Crystal, Space group, Case, lab value, Method, Result
TiMoCu2, Pmmm, -, -, PBEsol, lattice constant a 2.652 Å; lattice constant b 3.888 Å; lattice constant c 5.197 Å; density 8.396 g/cm³; mean distance to the nearest neighbour 2.581 Å
rock-salt KF, -, under an applied pressure of 15 GPa, "KF (Fm-3m) at ambient pressure: a = 5.347 Å (298 K), density = 2.5 g/cm³ (specific gravity)", PBEsol, lattice constant a 4.883 Å; density 3.314 g/cm³; mean distance to the nearest neighbour 2.442 Å; shortest distance from K to its first shell of neighbours 2.442 Å; longest distance from K to its first shell of neighbours 2.442 Å; change in volume -21.43 %
trigonal BaGaSnH, P3m1, -, -, PBEsol, lattice constant a 4.532 Å; lattice constant c 5.199 Å; density 5.867 g/cm³; mean distance to the nearest neighbour 2.202 Å
antifluorite Na2Se, -, -, "a = 6.81 Å (fluorite, X-ray diffraction), density = 2.625 g/cm³ (283 K)", PBEsol, lattice constant a 6.771 Å; density 2.674 g/cm³; mean distance to the nearest neighbour 2.932 Å; shortest distance from Na to its first shell of neighbours 2.932 Å; longest distance from Na to its first shell of neighbours 2.932 Å
B2NP, P-4m2, -, -, r2SCAN, lattice constant a 2.902 Å; lattice constant c 4.136 Å; density 3.175 g/cm³; mean distance to the nearest neighbour 1.738 Å; shortest distance from P to its first shell of neighbours 1.886 Å; longest distance from P to its first shell of neighbours 1.886 Å
D022 NbAl3, I4/mmm, -, "a = 3.845, c = 8.601 Å (D0_22); NbAl3 (DO22, I4/mmm): density = 4.5 g/cm³ (approximate)", PBEsol, lattice constant a 3.823 Å; lattice constant c 8.566 Å; density 4.611 g/cm³; mean distance to the nearest neighbour 2.703 Å; mean distance from Nb to its 12 nearest neighbours 2.815 Å
defect chalcopyrite HgAl2S4, -, -, "a = 5.488, c = 10.26 Å, density = 4.11 g/cm³ (tetragonal, chalcopyrite type, X-ray density)", PBEsol, lattice constant a 5.508 Å; lattice constant c 10.21 Å; density 4.104 g/cm³; mean distance to the nearest neighbour 2.304 Å
α-Zr, P63/mmc, +2.4% uniaxial strain along [11-20], "unstrained Zr (P63/mmc): density = 6500 kg/m³, or 6.5 g/cm³ (343 K); unstrained Zr (hcp, P63/mmc): a = 3.229, c = 5.141 Å", PBEsol, lattice constant a 3.176 Å; lattice constant c 5.086 Å; density 6.707 g/cm³; mean distance to the nearest neighbour 3.132 Å; shortest distance from Zr to its first shell of neighbours 3.132 Å; longest distance from Zr to its first shell of neighbours 3.258 Å